Simulation summary

Crystal, Symmetry, System, Method, Remark, Computed band gap [eV], measured
β-Ga2O3, C2/m, -, HSE06@PBE, -, 3.99, band gap = 4.85 eV (β)
bismuth sulfide BiS2, "C2/m, #12", "(001) face, 22.0 Å film", LDA, -, 0.94, "bulk BiS2 (C2/m): optical gap = 1.1 eV (at an unstated temperature, by UV-Vis-NIR spectroscopy)"
indium gallium sulfide InGaS3, "R32, #155", "(10-10) face, 7.4 Å film", HSE06@PBE, -, 2.22, bulk InGaS3 (P61): band gap = 2.73 eV (imaging spectroscopic ellipsometry)
tantalum oxide Ta2O5, "Cmmm, #65", "(010) face, 12.9 Å film", PBE0@PBE, -, 3.48, Ta2O5 (phase not stated): band gap = 4.0 eV (n-type)
alpha-PbO2-type SiO2, -, -, HSE06@PBE, -, 7.89, "SiO2 (quartz, P3121): band gap = 9.0 eV (approximate)"
wurtzite AlAs, P63mc, "(11-20) surface, 16.2 Å film", PBE0@PBE, -, 2.84, "bulk AlAs (zincblende, F-43m): band gap = 2.13 eV (300 K)"
HfSnS2Se2, P2/m, -, MS2, -, 0.00, -
CdI2-type PtO2, -, "2D sheet, 3 layers", PBE+D3(BJ), -, 1.43, "PtO2 (P-3m1): band gap = 1.3 eV (film, optical)"
Cd3 Se1 Te2 (010), "Imm2, #44", 6.7 Å film, r2SCAN, -, 1.88, -
Ag2 Ba1 Ge1 Se4, "I222, #23", -, rev-vdW-DF2, -, 0.00, "band gap = 1.57 eV (298 K, diffuse reflectance)"
As1 Ga3 P1 Sb1 (010), "Cm, #8", 4.1 Å film, r²SCAN+D3(BJ), -, 1.68, -
NaBaBi intermetallic, "P-62m, #189", "(10-10) face, 14.8 Å film", HSE06@PBE, -, 0.81, -
SnGe2S3Se3, P31m, "sheet, 3 layers", HSE06@PBE, doubtful: the smearing may have much effect on the result, 0.74, -
SrAu5 intermetallic, "P6/mmm, #191", -, LDA+SOC, -, 0.00, -
Al3 As1 P2, "Imm2, #44", -, HSE06, -, 2.17, -
ordered MgS0.5Se0.5 (11-20), "P3m1, #156", 6.2 Å film, r²SCAN+D3(BJ), -, 3.55, -